Relaxed structures from a DFT study of interstitial Ni in Sc2O3 (Ia-3)

They can include metastable forms and reference structures, such as a clean host or a free molecule. Learned potentials proposed many of the starting structures, and made any amorphous part.

A periodic cell (NiO48Sc32), relaxed in HSE06 with forces of up to 0.17 eV/Å left:
81
Lattice="0 0 -9.8336 0 9.8336 0 9.8336 0 0" pbc="T T T"
Sc 4.878 0.014 -9.828
Sc 9.775 0.025 -9.819
Sc 7.361 2.095 -9.814
Sc 2.406 2.794 -9.814
Sc 9.799 4.922 -9.82
Sc 7.365 7.044 -9.83
Ni 4.413 6.754 -9.357
O 3.492 1.284 -8.877
O 1.325 6.233 -8.889
O 8.414 8.551 -8.878
O 6.334 3.611 -8.831
O 8.863 1.4 -8.522
O 0.919 3.542 -8.532
O 3.623 3.921 -8.456
O 3.952 8.506 -8.474
O 6.178 0.933 -8.432
O 8.528 5.851 -8.431
O 5.977 6.427 -8.403
O 1.236 8.923 -8.429
Sc 4.891 2.444 -7.687
Sc 9.792 7.373 -7.707
Sc 2.777 0.012 -7.351
Sc 7.697 0.003 -7.353
Sc 2.123 4.947 -7.404
Sc 7.009 4.938 -7.327
Sc 9.812 2.477 -7.01
Sc 4.904 7.401 -6.89
O 1.258 0.954 -6.292
O 8.518 3.985 -6.287
O 3.605 5.854 -6.266
O 3.942 1.391 -6.189
O 5.835 3.533 -6.183
O 0.925 6.313 -6.207
O 8.861 8.453 -6.189
O 6.189 8.923 -6.249
O 1.373 3.642 -5.867
O 8.418 1.303 -5.845
O 6.277 6.213 -5.771
O 3.494 8.554 -5.805
Sc 4.882 0.008 -4.882
Sc 9.801 0.01 -4.908
Sc 2.42 2.119 -4.913
Sc 7.351 2.816 -4.901
Sc 4.887 4.913 -4.881
Sc 9.818 4.924 -4.924
Sc 2.424 7.019 -4.896
Sc 7.352 7.745 -4.878
O 6.274 1.293 -3.966
O 3.494 3.623 -3.978
O 8.433 6.219 -3.973
O 1.349 8.546 -3.968
O 0.904 1.401 -3.618
O 8.874 3.535 -3.624
O 3.943 6.303 -3.61
O 5.819 8.453 -3.599
O 3.583 0.943 -3.523
O 6.182 3.961 -3.504
O 1.255 5.858 -3.529
O 8.508 8.908 -3.513
Sc 4.88 2.436 -2.83
Sc 9.798 7.381 -2.813
Sc 2.057 0.018 -2.457
Sc 2.749 4.908 -2.462
Sc 7.721 4.922 -2.463
Sc 6.99 0.006 -2.443
Sc 9.796 2.469 -2.098
Sc 4.871 7.374 -2.086
O 8.502 0.953 -1.374
O 1.241 3.972 -1.381
O 6.203 5.834 -1.405
O 3.568 8.922 -1.374
O 5.824 1.414 -1.274
O 3.886 3.458 -1.333
O 8.877 6.308 -1.286
O 0.849 8.491 -1.304
O 3.392 6.208 -0.987
O 1.34 1.295 -0.929
O 8.405 3.627 -0.934
O 6.295 8.565 -0.944
Sc 4.99 4.662 -0.124
Sc 2.31 7.799 -0.007

A periodic cell (NiO48Sc32, charge +4), relaxed in DD-RSH-CAM:
81
Lattice="0 0 -9.8336 0 9.8336 0 9.8336 0 0" pbc="T T T"
O 3.538 1.295 -8.898
O 6.296 3.666 -8.931
O 1.389 6.19 -8.887
O 8.166 8.46 -8.665
O 8.89 1.373 -8.561
O 3.909 8.439 -8.573
O 6.194 1.011 -8.453
O 0.959 3.524 -8.543
O 3.642 3.996 -8.482
O 6.102 6.588 -8.473
O 1.255 8.918 -8.471
O 8.476 6.087 -8.163
Sc 4.886 2.469 -7.736
Sc 0.221 7.362 -7.679
Sc 2.8 0.03 -7.393
Sc 7.681 0.204 -7.389
Sc 7.088 4.701 -7.375
Sc 2.137 4.874 -7.371
Ni 7.385 7.369 -7.382
Sc 4.715 7.377 -7.086
Sc 0.05 2.436 -7.027
O 6.293 8.652 -6.6
O 1.294 0.909 -6.282
O 8.575 3.894 -6.311
O 3.681 5.821 -6.293
O 8.667 8.151 -6.291
O 3.976 1.381 -6.22
O 5.88 3.532 -6.203
O 1.026 6.299 -6.191
O 6.603 6.279 -6.099
O 1.398 3.61 -5.866
O 3.546 8.547 -5.877
O 8.473 1.238 -5.833
Sc 4.84 0.035 -4.868
Sc 2.46 2.107 -4.928
Sc 7.396 2.783 -4.887
Sc 4.869 4.825 -4.882
Sc 0.021 4.899 -4.912
Sc 2.484 7.015 -4.881
Sc 0.051 0.051 -4.837
Sc 7.392 7.666 -4.712
O 6.284 1.278 -4.008
O 3.549 3.608 -3.982
O 1.397 8.531 -3.974
O 8.456 6.178 -3.906
O 5.836 8.459 -3.678
O 0.95 1.372 -3.622
O 8.901 3.522 -3.623
O 4.011 6.269 -3.639
O 3.625 0.935 -3.546
O 6.222 3.961 -3.537
O 1.311 5.853 -3.534
O 8.564 8.874 -3.544
Sc 4.931 2.445 -2.811
Sc 0.046 7.358 -2.796
Sc 7.032 0.036 -2.482
Sc 2.813 4.914 -2.472
Sc 2.122 9.824 -2.458
Sc 7.738 4.868 -2.449
Sc 0.004 2.46 -2.12
Sc 4.889 7.38 -2.134
O 8.547 0.944 -1.393
O 1.311 3.969 -1.384
O 6.206 5.864 -1.386
O 3.625 8.886 -1.396
O 5.867 1.383 -1.308
O 3.986 3.533 -1.309
O 8.933 6.279 -1.252
O 0.925 8.469 -1.291
O 3.539 6.206 -0.957
O 6.314 8.56 -1.025
O 1.387 1.296 -0.948
O 8.485 3.626 -0.921
Sc 7.377 7.073 -0.219
Sc 0.095 4.869 -0.063
Sc 4.885 4.854 -0.093
Sc 4.915 0.005 -0.017
Sc 0.066 0.08 -0.048
Sc 7.373 2.121 -0.043
Sc 2.475 2.799 -0.002
Sc 2.451 7.722 -0.049

A periodic cell (NiO48Sc32, charge +4), relaxed in DD-RSH-CAM with forces of up to 0.11 eV/Å left:
81
Lattice="0 0 -9.8336 0 9.8336 0 9.8336 0 0" pbc="T T T"
O 3.54 1.29 -8.901
O 6.295 3.65 -8.926
O 1.399 6.192 -8.89
O 8.23 8.482 -8.707
O 8.892 1.383 -8.558
O 3.922 8.434 -8.565
O 0.958 3.528 -8.547
O 3.642 3.992 -8.48
O 6.061 6.525 -8.494
O 1.271 8.913 -8.471
O 6.201 0.997 -8.447
O 8.498 6.045 -8.226
Sc 4.881 2.461 -7.736
Sc 0.228 7.365 -7.694
Sc 2.8 0.033 -7.391
Sc 7.697 0.21 -7.386
Sc 7.073 4.694 -7.378
Sc 2.134 4.872 -7.373
Ni 7.385 7.369 -7.382
Sc 4.708 7.374 -7.069
Sc 0.055 2.444 -7.029
O 6.271 8.693 -6.538
O 1.293 0.913 -6.284
O 8.569 3.907 -6.317
O 3.665 5.825 -6.292
O 8.709 8.213 -6.269
O 3.978 1.377 -6.217
O 5.876 3.523 -6.207
O 1.014 6.304 -6.198
O 6.54 6.256 -6.057
O 1.396 3.615 -5.863
O 3.537 8.546 -5.875
O 8.474 1.255 -5.838
Sc 4.849 0.029 -4.867
Sc 2.462 2.107 -4.93
Sc 7.392 2.787 -4.886
Sc 4.87 4.832 -4.888
Sc 0.02 4.901 -4.913
Sc 2.477 7.016 -4.878
Sc 0.046 0.05 -4.846
Sc 7.389 7.681 -4.705
O 6.287 1.279 -4.005
O 3.549 3.612 -3.984
O 1.393 8.535 -3.975
O 8.45 6.186 -3.919
O 5.841 8.459 -3.662
O 0.949 1.371 -3.625
O 8.904 3.523 -3.628
O 4.007 6.271 -3.64
O 3.628 0.934 -3.547
O 6.219 3.962 -3.54
O 1.306 5.85 -3.536
O 8.561 8.878 -3.534
Sc 4.932 2.445 -2.809
Sc 0.048 7.361 -2.799
Sc 7.029 0.039 -2.473
Sc 2.813 4.917 -2.471
Sc 7.738 4.866 -2.457
Sc 2.124 9.822 -2.459
Sc 0.003 2.459 -2.119
Sc 4.887 7.377 -2.133
O 8.549 0.942 -1.39
O 1.308 3.971 -1.383
O 6.208 5.861 -1.395
O 3.63 8.887 -1.394
O 5.866 1.382 -1.302
O 3.987 3.533 -1.305
O 8.929 6.279 -1.268
O 0.928 8.467 -1.291
O 3.543 6.204 -0.955
O 6.318 8.552 -1.011
O 1.386 1.292 -0.947
O 8.482 3.626 -0.926
Sc 7.381 7.057 -0.225
Sc 0.086 4.875 -0.062
Sc 4.891 4.854 -0.085
Sc 2.459 7.723 -0.052
Sc 4.915 0.004 -0.018
Sc 0.066 0.072 -0.042
Sc 7.376 2.119 -0.044
Sc 2.474 2.796 0

A periodic cell (NiO48Sc32), relaxed in DD-RSH-CAM with forces of up to 0.15 eV/Å left:
81
Lattice="0 0 -9.8336 0 9.8336 0 9.8336 0 0" pbc="T T T"
Sc 4.881 0.016 -9.828
Sc 9.774 0.026 -9.82
Sc 7.355 2.1 -9.818
Sc 2.412 2.795 -9.815
Sc 9.8 4.918 -9.821
Sc 7.365 7.035 -9.83
Ni 4.395 6.829 -9.372
O 3.499 1.293 -8.873
O 1.317 6.235 -8.891
O 8.417 8.547 -8.873
O 6.314 3.605 -8.843
O 8.858 1.395 -8.522
O 0.92 3.545 -8.529
O 3.614 3.926 -8.452
O 3.963 8.528 -8.46
O 6.185 0.938 -8.438
O 8.525 5.853 -8.437
O 5.957 6.372 -8.427
O 1.244 8.916 -8.439
Sc 4.892 2.445 -7.695
Sc 9.789 7.372 -7.707
Sc 7.696 0.004 -7.354
Sc 2.115 4.942 -7.398
Sc 2.781 0.015 -7.35
Sc 7.01 4.93 -7.336
Sc 9.811 2.475 -7.01
Sc 4.904 7.394 -6.902
O 1.262 0.955 -6.285
O 8.517 3.979 -6.281
O 3.6 5.856 -6.262
O 3.943 1.385 -6.192
O 5.838 3.536 -6.189
O 0.927 6.306 -6.211
O 8.859 8.457 -6.193
O 6.193 8.912 -6.249
O 1.367 3.636 -5.865
O 8.424 1.303 -5.847
O 6.27 6.215 -5.786
O 3.505 8.546 -5.808
Sc 4.884 0.007 -4.884
Sc 9.802 0.009 -4.907
Sc 2.423 2.118 -4.91
Sc 7.352 2.814 -4.9
Sc 4.888 4.911 -4.885
Sc 9.817 4.922 -4.92
Sc 2.425 7.02 -4.896
Sc 7.351 7.739 -4.883
O 6.27 1.296 -3.964
O 3.503 3.619 -3.97
O 8.434 6.219 -3.967
O 1.345 8.542 -3.964
O 0.91 1.393 -3.613
O 8.87 3.541 -3.618
O 3.943 6.297 -3.611
O 5.823 8.457 -3.598
O 3.584 0.948 -3.526
O 6.186 3.962 -3.513
O 1.261 5.861 -3.533
O 8.505 8.901 -3.523
Sc 4.885 2.444 -2.819
Sc 9.796 7.379 -2.814
Sc 2.062 0.016 -2.455
Sc 2.757 4.91 -2.459
Sc 7.713 4.919 -2.457
Sc 6.993 0.006 -2.446
Sc 9.798 2.468 -2.098
Sc 4.877 7.371 -2.091
O 8.501 0.953 -1.37
O 1.252 3.969 -1.375
O 6.2 5.831 -1.387
O 3.562 8.915 -1.366
O 5.828 1.4 -1.28
O 3.906 3.483 -1.317
O 8.873 6.302 -1.289
O 0.852 8.49 -1.305
O 3.411 6.207 -0.995
O 1.337 1.298 -0.93
O 8.414 3.623 -0.935
O 6.291 8.558 -0.948
Sc 4.959 4.72 -0.076
Sc 2.295 7.792 -0.011

A periodic cell (NiO48Sc32), relaxed in DD-RSH-CAM with forces of up to 0.14 eV/Å left:
81
Lattice="0 0 -9.8336 0 9.8336 0 9.8336 0 0" pbc="T T T"
Sc 4.878 0.014 -9.823
Sc 9.773 0.04 -9.819
Sc 7.352 2.099 -9.811
Sc 2.41 2.793 -9.816
Sc 9.8 4.921 -9.822
Sc 7.382 7.058 -9.822
Ni 4.42 6.687 -9.321
O 3.491 1.263 -8.869
O 1.335 6.234 -8.891
O 8.428 8.56 -8.875
O 6.374 3.601 -8.772
O 8.859 1.396 -8.518
O 0.921 3.55 -8.527
O 3.636 3.893 -8.466
O 3.952 8.454 -8.504
O 6.181 0.931 -8.431
O 8.546 5.856 -8.434
O 6.029 6.482 -8.363
O 1.244 8.919 -8.446
Sc 4.897 2.446 -7.674
Sc 9.801 7.371 -7.708
Sc 2.774 0.004 -7.36
Sc 7.696 0.003 -7.35
Sc 2.137 4.933 -7.409
Sc 7.02 4.95 -7.318
Sc 9.809 2.48 -7.01
Sc 4.922 7.406 -6.868
O 1.259 0.949 -6.293
O 8.518 3.988 -6.274
O 3.606 5.857 -6.271
O 3.942 1.38 -6.193
O 5.836 3.538 -6.163
O 0.935 6.303 -6.217
O 8.864 8.458 -6.192
O 6.196 8.928 -6.232
O 1.365 3.637 -5.872
O 8.424 1.307 -5.848
O 6.266 6.224 -5.751
O 3.502 8.553 -5.82
Sc 4.88 0.017 -4.88
Sc 9.799 0.016 -4.907
Sc 2.42 2.121 -4.921
Sc 7.349 2.815 -4.893
Sc 4.883 4.908 -4.878
Sc 9.819 4.925 -4.925
Sc 2.425 7.021 -4.903
Sc 7.355 7.749 -4.873
O 6.269 1.294 -3.959
O 3.498 3.619 -3.991
O 8.437 6.225 -3.964
O 1.345 8.549 -3.967
O 0.906 1.401 -3.618
O 8.867 3.548 -3.617
O 3.938 6.298 -3.62
O 5.816 8.464 -3.592
O 3.577 0.95 -3.532
O 6.182 3.966 -3.494
O 1.256 5.863 -3.545
O 8.502 8.905 -3.517
Sc 4.874 2.444 -2.826
Sc 9.797 7.382 -2.82
Sc 2.06 0.029 -2.462
Sc 2.732 4.91 -2.461
Sc 7.713 4.923 -2.456
Sc 6.984 0.01 -2.437
Sc 9.787 2.475 -2.097
Sc 4.858 7.378 -2.107
O 8.494 0.955 -1.369
O 3.834 3.449 -1.361
O 1.223 3.976 -1.381
O 6.192 5.853 -1.38
O 3.561 8.928 -1.366
O 5.816 1.402 -1.275
O 8.873 6.309 -1.293
O 0.845 8.499 -1.31
O 3.346 6.268 -1.033
O 1.333 1.303 -0.933
O 8.396 3.63 -0.932
O 6.27 8.556 -0.936
Sc 5.071 4.567 -0.184
Sc 2.275 7.798 -0.046

A periodic cell (NiO48Sc32, charge +1, atomic moments summing to 1 μB), relaxed in r2SCAN:
81
Lattice="0 0 -9.8336 0 9.8336 0 9.8336 0 0" pbc="T T T"
Sc 0.006 0.006 -9.827
O 1.34 6.161 -8.977
O 3.532 1.286 -8.902
O 6.315 3.627 -8.909
O 8.425 8.55 -8.913
O 0.943 3.49 -8.569
O 5.868 6.324 -8.553
O 8.903 1.397 -8.549
O 3.637 3.969 -8.452
O 8.516 5.825 -8.481
O 3.906 8.385 -8.497
O 6.203 0.925 -8.446
O 1.309 8.804 -8.39
Sc 9.712 7.348 -7.763
Sc 4.94 2.465 -7.742
Sc 7.743 0.023 -7.38
Sc 2.102 4.829 -7.426
Sc 7.025 4.907 -7.391
Ni 2.468 7.38 -7.387
Sc 2.833 0.1 -7.343
Sc 9.826 2.465 -7.029
Sc 5.057 7.417 -7.005
O 3.625 5.959 -6.38
O 1.297 0.962 -6.317
O 8.564 4.006 -6.323
O 1.028 6.377 -6.271
O 6.253 8.939 -6.288
O 3.991 1.44 -6.199
O 5.864 3.533 -6.22
O 8.9 8.441 -6.216
O 8.452 1.303 -5.86
O 1.401 3.644 -5.867
O 6.344 6.214 -5.858
O 3.594 8.602 -5.791
Sc 0.011 0.007 -4.927
Sc 4.948 0.041 -4.898
Sc 2.467 2.131 -4.904
Sc 7.393 2.828 -4.925
Sc 0.019 4.94 -4.93
Sc 4.93 4.926 -4.942
Sc 7.399 7.745 -4.901
Sc 2.503 7.068 -4.82
O 6.347 1.318 -3.953
O 3.539 3.649 -4
O 8.465 6.219 -4.002
O 1.401 8.563 -3.969
O 8.925 3.548 -3.658
O 0.946 1.405 -3.637
O 6.209 4.008 -3.557
O 4.013 6.303 -3.633
O 5.875 8.46 -3.623
O 3.644 0.974 -3.51
O 1.304 5.876 -3.53
O 8.556 8.912 -3.529
Sc 4.942 2.478 -2.807
Sc 9.825 7.386 -2.814
Sc 2.117 0.028 -2.47
Sc 2.815 4.903 -2.468
Sc 7.732 4.921 -2.487
Sc 7.036 0.009 -2.447
Sc 9.825 2.454 -2.125
Sc 4.941 7.379 -2.12
O 8.559 0.922 -1.378
O 1.29 3.957 -1.426
O 6.211 5.853 -1.408
O 3.628 8.889 -1.406
O 5.841 1.381 -1.277
O 3.988 3.528 -1.299
O 8.893 6.304 -1.312
O 0.922 8.461 -1.302
O 8.419 3.613 -0.982
O 3.532 6.2 -0.968
O 1.397 1.282 -0.937
O 6.303 8.545 -0.933
Sc 2.431 7.696 -0.116
Sc 7.375 2.102 -0.012
Sc 2.467 2.8 -0.031
Sc 4.923 4.924 -0.009
Sc 9.819 4.887 -0.037
Sc 7.368 7.019 -0.034
Sc 4.914 9.823 -0.005
